* WV2Si6 (C222): DFT (r2SCAN) density of states within about 0.2 eV of the Fermi level 0.421 states/eV per atom
* CuAg2AsTe4 (I-4), +2% equibiaxial strain in (110), other strain components zero: PET-OMAD-S (machine-learned potential) (remark: without LO-TO splitting) highest zone-center phonon 183 cm-1
* Li3N (Pm-3m): DFT (LDA) (remark: without LO-TO splitting) highest zone-center phonon 710 cm-1
* GaInCu2Te2Se2 (P1): hybrid DFT (HSE06) calculated band gap 1.1 eV
* SnMoW (I4/mmm), at a pressure of 3 GPa: DFT (r2SCAN) volume 18 Å³/atom
* HfSiO4 (F-43m): r2SCANh calculated band gap 6.2 eV [experiment: HfSiO4 (amorphous): band gap 6.0 eV]
* RbKPtH2 (R3m): DFT (LDA) (remark: without LO-TO splitting) highest zone-center phonon 2075 cm-1
* HfZrMoRh (P4mm), at 3 GPa: hybrid DFT (HSE06) calculated band gap 0.0 eV
* PdCd (Pm-3m), on the lattice of PdIn: DFT (r2SCAN) (remark: without LO-TO splitting) highest zone-center phonon 151 cm-1
* InZr3 (Pm-3n): DFT (PBEsol) volume 22 Å³/atom [experiment: InZr3 (Pm-3m): volume 22.18 Å³/atom (diffraction)]
* TiBaAsPS8 (P3): HISS calculated band gap 1.8 eV
* Zn2CuHf (F-43m): DFT (r2SCAN) volume 15 Å³/atom
* ScHg2CuTe4 (Cm): DFT (PBEsol) lowest optical phonon at the zone centre (negative if imaginary) 13.61 cm⁻¹
* Li3PSe4 (Pmn21): DFT (r2SCAN) longest distance from P to its first shell of neighbours 2.217 Å
* La6As2SbBi3 (C2/m), at a pressure of 6 GPa: hybrid DFT (HSE06) calculated band gap 0.0 eV
* NiIr5 (P4/mmm): optPBE-vdW calculated band gap 0.0 eV